Within r2SCAN+rVV10, the Ga2SeS(0001) surface [P321, trigonal] is found to have an ionization potential of 6.1 eV. When ThTi2O6 (C2/m) is measured, the volume is 12.84 Å³/atom (diffraction). Within r²SCAN, thorium titanate [P-31m, trigonal] is found to have an atomic volume of 13 A^3/atom. Experiment gives Ir (Fm-3m) a Young's modulus of 510 GPa (298 K, annealed). Experiment gives Ir (fcc, Fm-3m) a shear modulus of 209 GPa. hcp iridium was studied in r²SCAN, where its G-modulus equals 151 GPa and its elastic modulus (E) equals 400 GPa. Within HSE06+D3, CdAl2SeS3 [Pnma, orthorhombic] is found to have a calculated smallest direct gap of 2.99 eV, a calculated SOC-corrected band gap of 2.99 eV, a theoretical density of 3.56 g/cc and a formation energy with respect to competing phases of 104 meV atom⁻¹. CsHf3N4 [P6_3/mmc, hexagonal] was studied in r²SCAN, where its bulk modulus equals 154 GPa. WBSe3 [R3m] was studied in HSE06+D3, where its calculated bandgap equals 1.6 eV. Within r²SCAN, YThHfN3 [P3m1, trigonal] is found to have an E_surf for the lowest-energy termination of the most easily formed face of 2.09 J/m^2 and an electron work function for the energetically most favorable surface orientation and termination of 3.02 eV. HfNi4Cu [P6_3mc, hexagonal] was studied in r²SCAN, where its mean formation energy of a set of vacancies equals 1.66 eV. When Bi4Te3 (R-3m) is measured, the density is 8.45 g/cm³ (pilsenite). Within r2SCAN+rVV10, pilsenite (Bi4Te3) is found to have a theoretical density of 8.35 g/cc, a formation energy with respect to competing phases of -8 meV atom⁻¹, a cohesion energy of 2.73 eV per atom and a total density of states (TDOS) at EF of 0.02 per eV per atom. Neutral V(In) in Ti2InN MAX phase was studied in r²SCAN, where its net magnetic moment of the vacancy supercell relative to the pristine supercell equals 0.00 Bohr magnetons. Bi2Po3 [C2/m, monoclinic] was studied in the single-layer tool (HSE06, on r2SCAN+D4's structure), where its Eg (HSE06, freestanding monolayer) equals 0.97 eV. Cu3GaAl10O18 [C2/m] was studied in r²SCAN, where its atomic volume equals 10 A^3/atom. Cu3HfO4 [C2/m] was studied in r²SCAN, where its G-modulus equals 29 GPa and its elastic modulus (E) equals 80 GPa. K3YSc2Se2S4 [C2/m, monoclinic] was studied in HSE, where its calculated bandgap equals 2.8 eV. Within r²SCAN, Bi2CdO6 [P321, trigonal] is found to have a G-modulus of 42 GPa and an elastic modulus (E) of 113 GPa. Measurements on SrMnO3 (4H hexagonal perovskite, P63/mmc) find a band gap of 2.5 eV (film, UV-Vis transmission). cubic perovskite strontium manganite was studied in HSE, where its calculated smallest direct gap equals 1.98 eV, its theoretical density equals 5.86 g/cc and its formation energy with respect to competing phases equals 48 meV atom⁻¹. Co2B [P6222] (elements: metals) was studied in r²SCAN, where its formation energy of the most stable exchange antisite pair equals 2.57 eV. Li2Ag4Ca3Mg3F18 [P4/mmm, tetragonal] was studied in r2SCAN+rVV10, where its G-modulus equals 39 GPa and its elastic modulus (E) equals 101 GPa. the GeSiB5(100) surface [P2_1/c, monoclinic] was studied in r²SCAN, where its surface formation energy equals 2.2 J/m^2. GaBF4 [Pnma, orthorhombic] was studied in r2SCAN, harmonic, where its lowest Γ-point optical phonon frequency (r2SCAN, negative if imaginary) equals 30 cm-1, its highest Γ-point phonon frequency without LO-TO splitting (r2SCAN) equals 1147 cm-1, its lowest wavenumber of the cell-doubling phonons calculated with r2SCAN (negative if imaginary) equals 23 cm-1, its frequency of the most unstable phonon mode from r2SCAN (negative, or 0 if all modes are stable) equals 0 cm-1, its maximum phonon wavenumber at the r2SCAN level equals 1153 cm-1 and its average phonon frequency ⟨ω⟩ calculated with r2SCAN equals 377 cm-1. Co2MnGe [Fm-3m] (elements: metals) was studied in r²SCAN, where its formation energy of the most stable exchange antisite pair equals 1.04 eV. Cs4NbAlSb4 [I222, orthorhombic] was studied in HSE, where its calculated smallest direct gap equals 0.75 eV and its calculated SOC-corrected band gap equals 0.69 eV. Nd8Ni4O17 [I4_1/amd, tetragonal] was studied in r2SCAN+U (remark: 4f moments left out; the magnetic order is undecided), where its magnetic moment per atom equals 0.2 μB per atom. Within RPBE, the BaCaZn(001) surface [P4/nmm, tetragonal] is found to have a N adsorption energy (RPBE) of -0.42 eV. Neutral V(Zn) in Li16Zn8Al16Se37S2 [P1, triclinic] was studied in r2SCAN+rVV10, where its net magnetic moment of the vacancy supercell relative to the pristine supercell equals 0.00 Bohr magnetons. Within r²SCAN, Rh3Sn [P63/mmc] is found to have an atomic volume of 15 A^3/atom. the Pd3Cu2Au4Sn(100) surface [Pmmm, orthorhombic] was studied in r2SCAN+rVV10, where its surface formation energy equals 1.6 J/m^2. Within r2SCAN+U+rVV10, Co2TiO3(TeO3) [P-3, trigonal] is found to have an atomic volume of 12 A^3/atom. Mg3(SO4)2(SeO4) [I41/amd] was studied in r2SCAN+U, scaled to measurement, where its Mn²⁺ luminescence energy from r2SCAN+U equals 2.64 eV. Within GGA-PBEsol, Hf6Pb3C4 [P6_3/mmc, hexagonal] is found to have an atomic volume of 17 A^3/atom. K4SnSe4 [P-43n] was studied in r2SCAN+rVV10, where its magnetic moment per atom equals 0.0 μB per atom. LaIr2Si [I4_1/amd, tetragonal] was studied in r²SCAN, where its calculated bandgap equals 0.0 eV.